DFT results

We ran PET-MAD-S 1.6 (machine-learned potential) on Al7Cd2Y3 in R-3m and found that its mean atomic volume is 20.3 Å3/atom.
When Ga8As3Sb5 in P3m1 is calculated with SevenNet-0 (machine-learned potential), the mean atomic volume is 27.6 Å3/atom.
We ran r²SCAN on Au2TlKI4 in I222 (-3.6% biaxial strain in the (010) plane) and found that its mean atomic volume is 38.0 Å3/atom.
When ordered Mg0.5Hg0.5Se in Pm is calculated with PET-OMAD-S (machine-learned potential), the mean atomic volume is 27.4 Å3/atom.
When CrB-type ScSi is calculated with PET-OMAD-S (machine-learned potential), the mean atomic volume is 17.6 Å3/atom.
When TiMgCl6 in P3 is calculated with r²SCAN, the mean atomic volume is 23.8 Å3/atom.
When C26H18N4Ni in Cmc2_1 (at 4.5 GPa) is calculated with DFT-LDA, the mean atomic volume is 7.3 Å3/atom. As measured, C26H18N4Ni (Cmc21) at ambient pressure has a volume of 9.38 Å³/atom (150 K, diffraction).
When Sc3PtNi2 in P4/mmm is calculated with HSE, the mean atomic volume is 16.4 Å3/atom.